Simulation summary

With PET-OMAD-S (machine-learned potential), we obtain for CoPt3Si8 [Pm-3m] an atomic volume of 14.9 Å3/atom.
With vdW-DF3-opt2, we obtain for LaAu2In2 [I4/mmm] an atomic volume of 23.9 Å3/atom.
With EAM (force field), we obtain for ZrTiFeAl3 [R3m] (remark: doubtful: it relaxed to a cell whose proportions differ from the given one's by over 8%) an atomic volume of 16.4 Å3/atom.
With r2SCAN, we obtain for C11b Cr2Al [I4/mmm] (-2% uniaxial strain along [100]) an atomic volume of 12.2 Å3/atom.
Calculations on AsCrF6 [R-3] with r²SCAN+rVV10 yield an atomic volume of 12.4 Å3/atom.
Calculations on cobalt carbodiimide [P63/mmc] (-2% biaxial strain parallel to (0001)) with HSE06 yield an atomic volume of 8.6 Å3/atom.
With PBEsol+D3(BJ), we obtain for NaSnP [P63mc] an atomic volume of 24.1 Å3/atom.
Calculations on zinc blende cadmium sulphide with PET-MAD-S 1.6 (machine-learned potential) yield an atomic volume of 25.4 Å3/atom. Measurements on CdS (F-43m) find a volume of 24.81 Å³/atom (diffraction).
Calculations on NaK4NBr2 [R-3m] with MACE-MPA-0 (machine-learned potential) (remark: doubtful: it relaxed to a cell whose proportions differ from the given one's by over 8%) yield an atomic volume of 32.1 Å3/atom.
Calculations on rock-salt ZrC [Fm-3m] with WC yield an atomic volume of 12.8 Å3/atom. As measured, ZrC (Fm-3m) has a volume of 12.98 Å³/atom (298 K, diffraction).
With GAM, we obtain for ordered Cd0.5Hg0.5Te [R3m] an atomic volume of 39.0 Å3/atom.
With PET-MAD-S 1.6+D3(BJ) (machine-learned potential), we obtain for Al5As2P3 [R3m] (-0.75% biaxial strain in the (0001) plane) an atomic volume of 20.9 Å3/atom.
Calculations on Hf2ZrPd3Zn6 [Imm2] with HSE06 yield an atomic volume of 16.1 Å3/atom.
Calculations on Zr2PdPtCu2In2 [P-4m2] with HSE06 yield an atomic volume of 17.2 Å3/atom.
With PBEsol, we obtain for ZrMo2N3 [P-6m2] an atomic volume of 10.4 Å3/atom.
Calculations on MgY3O [Pm-3m] with r²SCAN+rVV10 yield an atomic volume of 22.4 Å3/atom.
Calculations on SrRhGa [P4/nmm] with HSE06 yield an atomic volume of 24.3 Å3/atom.
Calculations on SrPbCu2As2 [P-3m1] with HSE12 yield an atomic volume of 22.0 Å3/atom.
Calculations on Cu3ZnN [Pm-3m] with mBEEF yield an atomic volume of 12.0 Å3/atom.
Calculations on YAgS2 [P3m1] with r2SCAN yield an atomic volume of 23.4 Å3/atom.
Calculations on LiBaSb [P63/mmc] with AM05 yield an atomic volume of 31.2 Å3/atom. Measurements on LiBaSb (P63/mmc) find a volume of 31.22 Å³/atom (293 K, diffraction).
Calculations on Mg2Sc6O [Fm-3m] with PBEsol yield an atomic volume of 20.3 Å3/atom.
Calculations on MgHfPd2 [Fm-3m] with LDA yield an atomic volume of 16.2 Å3/atom.
With r²SCAN+SOC, we obtain for ordered CdSn0.5Si0.5Sb2 [I-42m] an atomic volume of 32.6 Å3/atom.